Experimentally, AlSb (F-43m) has a volume of 28.86 Å³/atom (diffraction). Within PET-OMat-S (machine-learned potential), AlSb (space group #63) is found to have an atomic volume of 24.7 Å^3/atom.

tetragonal Ruddlesden-Popper Sr3Hf2O7 (biaxial ε∥ = +0.8%, (001) plane) was studied in r2SCAN, where its atomic volume equals 14.9 Å^3/atom.

SnGeSi2O8 (space group #44) (biaxial ε∥ = +1%, (001) plane) was studied in SevenNet-l3i5 (machine-learned potential), where its atomic volume equals 9.7 Å^3/atom.

CdZnTe2 (space group P3m1) (-0.75% biaxial strain in the (0001) plane) was studied in PBEsol+D3, where its atomic volume equals 29.7 Å^3/atom.

Within PET-MAD-S 1.6 (machine-learned potential), MoVC2 (space group #51) (biaxial ε∥ = +0.5%, (010) plane) is found to have an atomic volume of 10.0 Å^3/atom.

Within PBE, VMo2C3 (space group #187) is found to have an atomic volume of 10.1 Å^3/atom.

ordered In0.75Ga0.25As (space group #8) was studied in PBEsol, where its atomic volume equals 26.8 Å^3/atom.

Within PBE+U, GdAgGe2O6 (space group #15) is found to have an atomic volume of 14.7 Å^3/atom.

As measured, unstrained GeTe (Fm-3m) has a volume of 27.16 Å³/atom (diffraction). α-GeTe (biaxial ε∥ = -0.8%, (0001) plane) was studied in PBEsol, where its atomic volume equals 26.0 Å^3/atom.

Within PET-OMat-S (machine-learned potential), Sc4Ir2InAl (space group #47) is found to have an atomic volume of 19.0 Å^3/atom.

Within MACE-MPA-0+D3(BJ) (machine-learned potential), Sc3AlO6 (space group #8) is found to have an atomic volume of 12.1 Å^3/atom.

FeCoPd2 (space group #47) was studied in SevenNet-0 (machine-learned potential), where its atomic volume equals 13.6 Å^3/atom.

Experimentally, Ti6O (P-31m) has a volume of 15.43 Å³/atom (diffraction). Ti6O (space group P-31m) was studied in CHGNet 0.3.0 (machine-learned potential), where its atomic volume equals 15.5 Å^3/atom.

Within MACE-MPA-0 (machine-learned potential), Na3CuBr4 (space group P-43m) is found to have an atomic volume of 32.7 Å^3/atom.

In the lab, PtP2 (Pa-3) shows a volume of 15.40 Å³/atom (diffraction). Within LDA, pyrite PtP2 is found to have an atomic volume of 15.2 Å^3/atom.

Si2GeO6 (space group #21) was studied in MACE-MPA-0 (machine-learned potential), where its atomic volume equals 14.8 Å^3/atom.